Calculated properties

## rhombohedral Pt4Ni3 (10-11) surface in R3, no. 146
PBEsol results
surface energy γ: 2.35 J m⁻²

## CaGe4O9 in C2, (20-1) surface
r2SCAN results
surface energy γ: 1.27 J m⁻²

## HfAl4C4 in P-3m1, interstitial C
r2SCAN results
binding energy of an extra carbon atom to the host lattice: -2.78 eV
V(host + one C atom) − V(host): 11.8 Å³
change in total magnetization of the cell upon insertion of one C atom: 0.00 Bohr magnetons

## orthorhombic Ta2CaNaO6 in Cmmm, no. 65
r2SCAN results
mean atomic volume: 12.1 A^3/atom

## antifluorite K2O in Fm-3m, no. 225
HSE06 results
mean atomic volume: 21.8 A^3/atom
experimental value: volume 22.22 Å³/atom (diffraction)

## KSn2Br5 in I4/mcm
r²SCAN+rVV10 results
mean atomic volume: 30.8 A^3/atom

## Co2PdSe4 in Fd-3m
r2SCAN results
modulus of elasticity in shear: 27 GPa
Young's modulus (Y): 74 GPa

## CuInSnS4 in Imma
r2SCAN results
ρ: 4.85 g/cm³
decomposition energy ΔEd (compound minus competing phases): -17 meV per atom
E_coh: 3.63 eV atom⁻¹
experimental value: CuInSnS4 (cubic, Fd-3m): density 4.906 g/cm³ (calculated from X-ray cell)

## orthorhombic CuNiSc (001) surface in Imma, no. 74, ISPIN = 1
r2SCAN results
surface energy γ: 1.81 J m⁻²

## cubic Cr2MgS4 in Fd-3m, no. 227
r²SCAN+rVV10 results
mean atomic volume: 18.7 A^3/atom

## tetragonal Ti2Ca2BaO7 in I4/mmm, no. 139
HSE06 results
calculated direct gap Eg^dir: 3.54 eV
calculated E_gap with SO coupling: 3.25 eV

## triclinic RuCo8Ge8Te7 in P1, no. 1
HSE06 results
calculated direct gap Eg^dir: 0.60 eV

## rhombohedral Ag8LaTe6 in R-3, no. 148
r²SCAN+rVV10 results
ρ: 7.47 g/cm³
decomposition energy ΔEd (compound minus competing phases): 44 meV per atom
E_coh: 3.32 eV atom⁻¹
N(EF): 0.35 per eV per atom

## orthorhombic GaCuTeS in I212121, no. 24
HSE06 results
calculated electronic band gap: 1.32 eV

## monoclinic WBaTeO5F2 in P21/c, no. 14
HSE06 results
calculated electronic band gap: 4.55 eV

## tetragonal BeZnO2 in I-42d, no. 122
r²SCAN+U, scaled to measurement results
Mn²⁺ emission energy (r2SCAN+U): 2.17 eV